Calculated properties

| formula | symmetry | system | functional | remark | result | expt. |
|---|---|---|---|---|---|---|
| TiSnSe4 | P21/m | sheet, 2 layers | PBE+D3(BJ) | - | electron affinity 5.4 eV | - |
| iron difluoride | P4<sub>2</sub>/mnm, #136 | - | PBEsol | not the ground state | lattice constant a 5.012 Å; lattice constant c 2.789 Å; density 4.450 g/cm³; mean distance to the nearest neighbour 2.011 Å; shortest distance between two atoms 2.011 Å | a = 4.69, c = 3.31 Å (rutile), density = 4.28 g/cm³ (rutile) |
| CuCoRu<sub>2</sub> | Pmmm, #47 | - | PBEsol | doubtful | density of states within about 0.2 eV of the Fermi level 1.359 states/eV per atom; mean Fermi velocity 3.002 10⁵ m/s; shear modulus (Hill average) 122.1 GPa; Young's modulus (Hill average) 319.4 GPa; Poisson's ratio (Hill average) 0.308; longitudinal speed of sound in a polycrystal 6.274 km/s | - |
| zinc-blende InSb | F-43m | (110) surface, 13.9 Å film | PBE | - | surface energy 0.4 J/m² | - |
| In<sub>4</sub>AsN<sub>3</sub> | Pm-3m, #221 | - | PBEsol | doubtful | density of states within about 0.4 eV of the Fermi level 0.237 states/eV per atom | - |
| AlTaO4 | I41md | (110) surface, 4.6 Å film | r2SCAN | - | electron affinity 3.9 eV | - |
| Ti2GaAs3 | P-6m2 | (11-20) surface, 5.4 Å film | PET-OMAD-S (machine-learned potential) | - | surface energy 1.1 J/m² | - |
| cubic K2SiF6 | Fm-3m | - | GLLB-SC | - | computed smallest direct gap 13.73 eV | optical gap = 9.6 eV (powder, 7.3 K, exciton peak in synchrotron VUV luminescence excitation spectrum) |
| GeSiO<sub>4</sub> | Pmn2<sub>1</sub>, #31 | (100) surface, film 4.1 angstroms in thickness | LDA | - | electron affinity 7.0 eV | - |
| VTiTa<sub>2</sub>B<sub>4</sub> | P2/m, #10 | - | WC | - | density of states within about 0.4 eV of the Fermi level 0.263 states/eV per atom | - |
| tellurium-I | - | (0001) surface, film 17.9 angstroms in thickness | r2SCAN | - | electron affinity 5.0 eV | Te (hexagonal, P3121): electron affinity = 4.44 eV |
| ThCu2H2 | P6/mmm | neutral Th-site vacancy, 30-atom host supercell, chemical potentials taken from the elemental phases | LDA | doubtful: it includes the strain energy of another functional's geometry | formation energy 4.9 eV | - |
| NaCl-type strontium monosulfide | - | neutral H interstitial, simulation box of 32 atoms | HSE06@PBE | - | computed gap between filled and empty levels 1.496 eV; net spin moment of the cell 1 μB; largest spin moment on one atom 0.146 μB | - |
| PdPtGe<sub>2</sub> | Pmn2<sub>1</sub>, #31 | (100) surface, film 7.3 angstroms in thickness | vdW-DF-cx | - | computed band gap 0.0 eV | - |
| NaNCO | R3m, #160 | (11-20) surface, film 3.5 angstroms in thickness | r2SCAN+rVV10 | doubtful: it includes the strain energy of another functional's geometry | surface energy 0.3 J/m² | - |
| InGaAl2N4 | Cm | neutral N-on-Ga antisite, 32-atom cell, from the pure elements | PBEsol | - | formation energy 6.4 eV | - |
| Mo2SeTe3 | P3m1 | neutral Mo-on-Te antisite (site 3 of 3), 24-atom cell, from the pure elements | rev-vdW-DF2 | - | formation energy 4.0 eV | - |
| TiSeTe | R3m | sheet, 5 layers | PBE+D3(BJ) | - | cleavage energy 0.5 J/m² | - |
| 1T-SnSSe | - | two-dimensional crystal, 5 layers thick | HSE06@PBE | - | computed smallest direct gap 1.297 eV | - |
| WMoS2Se2 | - | sheet, under +2.25% of biaxial strain in its plane | PBEsol | - | lattice constant a 3.276 Å; lattice constant b 5.672 Å; height between the outermost atoms 3.310 Å | - |
| SnSiGe<sub>2</sub> | P3m1, #156 | neutral Ge-on-Sn antisite defect (next to 1 Ge and 3 Si), simulation box of 32 atoms | HSE06 | doubtful: the step to a band edge, which was taken from another method's bands, may not hold here | computed gap between filled and empty levels 0.000 eV | - |
| NbTiBa<sub>2</sub>S<sub>6</sub> | P-3m1, #164 | (10-10) surface, film 5.8 angstroms in thickness | LDA | - | work function 3.9 eV | - |
| chalcopyrite magnesium silicon arsenide | I-42d, #122 | (110) surface, film 12.6 angstroms in thickness | r2SCAN | - | computed band gap 1.2 eV | bulk MgSiAs2 (I-42d): band gap = 1.83 eV |
| Ga<sub>2</sub>NAs | P3m1, #156 | neutral As self-interstitial, simulation box of 32 atoms | PBE | - | computed gap between filled and empty levels 0.000 eV | - |
| indium monoarsenide | I-4m2, #119 | biaxially strained by -1% in the (001) plane | PBE | - | lattice constant a 4.322 Å; lattice constant c 6.272 Å | - |
| In<sub>2</sub>PSb | R3m, #160 | Sn substituting for In (next to 1 P and 3 Sb), 25% Sn doping | PBE | - | density of states within about 0.4 eV of the Fermi level 0.311 states/eV per atom | - |
| MgSbSe<sub>3</sub> | R-3, #148 | two-dimensional crystal, 3 layers thick | PBE+D3 | - | electron affinity 5.0 eV | - |
| Zn<sub>3</sub>CdMg<sub>2</sub>O<sub>6</sub> | R3, #146 | neutral Mg self-interstitial, simulation box of 24 atoms | PBEsol | - | largest shift of a host atom 2.110 Å | - |
| NbTaTe<sub>8</sub> | P422, #89 | (100) surface, film 19.4 angstroms in thickness | PBE | doubtful: it includes the strain energy of another functional's geometry | surface energy 0.0 J/m² | - |
| Sn<sub>2</sub>TiSe<sub>6</sub> | P-3m1, #164 | Ga substituting for Sn, 1 of 8 replaced | LDA | doubtful: it includes the strain energy of another functional's geometry | substitution energy 0.1 eV | - |
| zinc blende tin monocarbide | - | - | HSE06@PBE | - | computed band gap 1.6 eV | - |
| 4H-stannic selenide | - | two-dimensional crystal, thickness 1 layer | RPBE+D3 | - | electron affinity 5.1 eV | SnSe2 (P-3m1): electron affinity = 5.18 eV (n-type) |